HSE06 run on CaCo2As2 [I4/mmm, #139] finished: volume = 16.1 Å^3/atom
r2SCAN run on Cu2MnO2F [P-1, #2] finished: magnetic moment = 0.67 μB/atom
PBEsol run on Cu2HgGeS4 [Ama2, #40] finished: volume = 19.8 Å^3/atom [lab value: Cu2HgGeS4 (I-42m): volume = 19.84 Å³/atom (diffraction)]
r2SCAN run on Ga5AlN2As4 [Cm] finished: formation energy from the elements = -0.34 eV/atom